TiHf3CN3 (P4mm)
functional: r²SCAN+SOC
density of states within about 0.2 eV of the Fermi level: 0.309 states/eV per atom

WRuCu2 (I4/mmm)
functional: WC
density of states within about 0.2 eV of the Fermi level: 0.576 states/eV per atom
mean Fermi velocity: 4.894 10⁵ m/s

GaHfCo2 (P4/mmm), -1.5% biaxial strain in the (001) plane
functional: r²SCAN
density of states within about 0.2 eV of the Fermi level: 0.480 states/eV per atom
mean Fermi velocity: 3.859 10⁵ m/s
energy relative to the unstrained cell: 4.150 meV/atom
mean in-plane stress, positive in tension: -3.846 GPa

GeSn6C (P3m1)
functional: revTPSS
density of states within about 0.2 eV of the Fermi level: 0.344 states/eV per atom

CdAuLaGe2 (I-4m2)
functional: HSE12
density of states within about 0.2 eV of the Fermi level: 0.365 states/eV per atom

Mn2YGeSi (I4mm)
functional: HSE12s
density of states within about 0.2 eV of the Fermi level: 0.249 states/eV per atom
spin polarisation near the Fermi level: -31.18 %
largest spin moment on one atom: 4.312 μB

Mg2PtSi (P63/mmc)
functional: r²SCAN-L
density of states within about 0.2 eV of the Fermi level: 0.243 states/eV per atom

CuPdSr2 (R3m), -3% biaxial strain in the (11-20) plane
functional: r²SCAN+SOC
density of states within about 0.2 eV of the Fermi level: 0.636 states/eV per atom
mean Fermi velocity: 4.798 10⁵ m/s
energy relative to the unstrained cell: 8.834 meV/atom
mean in-plane stress, positive in tension: -1.522 GPa

dicopper tin trisulfide (Imm2), +2% biaxial strain in the (001) plane
functional: GGA-PBEsol
density of states within about 0.2 eV of the Fermi level: 0.079 states/eV per atom
energy relative to the unstrained cell: 3.902 meV/atom
mean in-plane stress, positive in tension: 1.577 GPa

Mo2GaC MAX phase (P63/mmc), +2% uniaxial strain along [1-100], other dimensions held
functional: GGA-PBEsol
density of states within about 0.2 eV of the Fermi level: 0.577 states/eV per atom
energy relative to the unstrained cell: 5.038 meV/atom
uniaxial stress, positive in tension: 6.103 GPa

RuO2 (P42/mnm), +3% biaxial strain in the (110) plane
functional: GGA-PBEsol
density of states within about 0.2 eV of the Fermi level: 0.622 states/eV per atom
Drude plasma energy (mean over directions): 3.462 eV
resistivity times mean free path, ρλ (mean over directions): 12.25 10⁻¹⁶ Ω m²
energy relative to the unstrained cell: 37.02 meV/atom
mean in-plane stress, positive in tension: 18.12 GPa
measured: unstrained RuO2 (P42/mnm): plasma energy 5.22 eV (Drude term of Drude-Lorentz fit, bulk)

WPtAg (P4/nmm), +1.2% biaxial strain in the (001) plane
functional: HSE06
density of states within about 0.2 eV of the Fermi level: 0.333 states/eV per atom
energy relative to the unstrained cell: 4.848 meV/atom
mean in-plane stress, positive in tension: 4.079 GPa

NiRhNb (I4mm), on the lattice of NbRhAu
functional: GGA-PBEsol
density of states within about 0.2 eV of the Fermi level: 0.679 states/eV per atom
mean Fermi velocity: 2.985 10⁵ m/s
Drude plasma energy (mean over directions): 3.680 eV
Drude plasma energy (in the basal plane): 3.878 eV
Drude plasma energy (along c): 3.247 eV
resistivity times mean free path, ρλ (mean over directions): 14.25 10⁻¹⁶ Ω m²

Mo3N (P-6m2)
functional: optB88-vdW
density of states within about 0.2 eV of the Fermi level: 1.148 states/eV per atom
mean Fermi velocity: 2.924 10⁵ m/s

PtW (Amm2)
functional: WC
density of states within about 0.2 eV of the Fermi level: 0.570 states/eV per atom

VTaNb (Imma)
functional: r²SCAN+rVV10
density of states within about 0.2 eV of the Fermi level: 1.237 states/eV per atom

RhVNb2 (P4/mmm), +1.5% biaxial strain in the (001) plane
functional: r²SCAN
density of states within about 0.2 eV of the Fermi level: 0.842 states/eV per atom
mean Fermi velocity: 3.107 10⁵ m/s
energy relative to the unstrained cell: 6.936 meV/atom
mean in-plane stress, positive in tension: 4.679 GPa

RhRuLaAs2 (I-4m2)
functional: HSE06
density of states within about 0.2 eV of the Fermi level: 0.325 states/eV per atom
shear modulus (Hill average): 52.96 GPa
Young's modulus (Hill average): 136.9 GPa
elastic constant C11: 246.6 GPa
elastic constant C12: 97.33 GPa
elastic constant C13: 76.30 GPa

Zn2Au2YMg (P-3m1)
functional: AM05
density of states within about 0.2 eV of the Fermi level: 0.454 states/eV per atom

Al4NiLaGe2 (R-3m)
functional: optPBE-vdW
density of states within about 0.2 eV of the Fermi level: 0.223 states/eV per atom

In3Cu2Sc (P6/mmm)
functional: GGA-PBEsol
density of states within about 0.2 eV of the Fermi level: 0.372 states/eV per atom

Mo (Im-3m), +1% uniaxial strain along [110]
functional: LDA (VWN)
density of states within about 0.2 eV of the Fermi level: 0.637 states/eV per atom
mean Fermi velocity: 7.852 10⁵ m/s
Drude plasma energy (mean over directions): 8.622 eV
resistivity times mean free path, ρλ (mean over directions): 6.050 10⁻¹⁶ Ω m²
measured: Mo (Im-3m): product of resistivity and mean free path 7.7 10⁻¹⁶ Ω m² (film, 295 K, by Fuchs' model, Fuchs-Sondheimer fit of resistivity against thickness); unstrained Mo (Im-3m): plasma energy 5.78 eV (from infrared Drude fit, optical)

α-ThSi2-type lanthanum disilicide
functional: rMS-RPBEl
density of states within about 0.2 eV of the Fermi level: 0.442 states/eV per atom

L12 niobium trialuminide
functional: r²SCAN+rVV10
density of states within about 0.2 eV of the Fermi level: 0.499 states/eV per atom
mean Fermi velocity: 5.595 10⁵ m/s
Drude plasma energy (mean over directions): 5.742 eV
resistivity times mean free path, ρλ (mean over directions): 9.876 10⁻¹⁶ Ω m²